Calculated properties

- Sr12Ge3SiO8 (space group P4_2/nmc): r2SCAN volume 21.7 Å³ per atom
- Cu3NiO6 (space group P-3m1): r2SCAN volume 11.5 Å³ per atom
- ZnO (space group P42/mnm): HSE06 volume 12.5 Å³ per atom [measured: ZnO (P63mc): volume = 11.90 Å³/atom (298 K, diffraction)]
- KH2S3 (space group P-1): r2SCAN volume 22.0 Å³ per atom